DFT results

| compound | symmetry | method | remark | result | lab value |
|---|---|---|---|---|---|
| ceria (CeO2) | Fm-3m | vdW-DF2 | - | lattice constant a 5.587 Å | a = 5.41 Å (fluorite, X-ray diffraction) |
| Pb3(B3O7)(NO3) | Pnma | DFT-PBE | - | formation energy -1.61 eV/atom | - |
| InBr3 | C2/m | DFT-HSE06 | - | formation energy -0.97 eV/atom | formation enthalpy = -428.8 kJ/mol (at 298 K) |
| Cs2ZnGe3S8 | P21/c | LAK | it relaxed far from the starting structure | formation energy -0.89 eV/atom | - |
| bixbyite indium(III) oxide | - | RPBE | - | volume 14.0 Å³/atom | volume = 12.94 Å³/atom (diffraction) |
| eitelite Na2Mg(CO3)2 | - | rVV10, Reuss's bound, as under hydrostatic pressure | - | bulk modulus 72 GPa | bulk modulus = 71.1 GPa (single crystal, synchrotron single-crystal XRD in a diamond-anvil cell to 13.7 GPa) |
| matlockite-type SrClF | P4/nmm | MS2 | - | computed least direct gap 6.47 eV | - |
| CuInTe2 | I-42d | DFT-PBEsol | - | lattice constant a 6.179 Å; lattice constant c 12.389 Å | a = 6.17 Å (298 K) |
| neodymium orthophosphate | P21/c | optB86b-vdW | - | lattice constant a 6.416 Å; lattice constant b 6.982 Å; lattice constant c 8.156 Å; cell angle β 126.27 degrees | b = 6.95 Å (diffraction, on the paper's own axes) |
| thulium nickel borocarbide | I4/mmm | rVV10 | - | volume 10.9 Å³/atom | - |
| gold | - | DFT-PBEsol | - | elastic constant C33 194 GPa; elastic constant C44 35.4 GPa; elastic constant C66 35.4 GPa | C44 = 42 GPa (fcc) |
| cubic perovskite thallium manganese chloride | Pm-3m | BEEF-vdW | - | formation energy -1.30 eV/atom | - |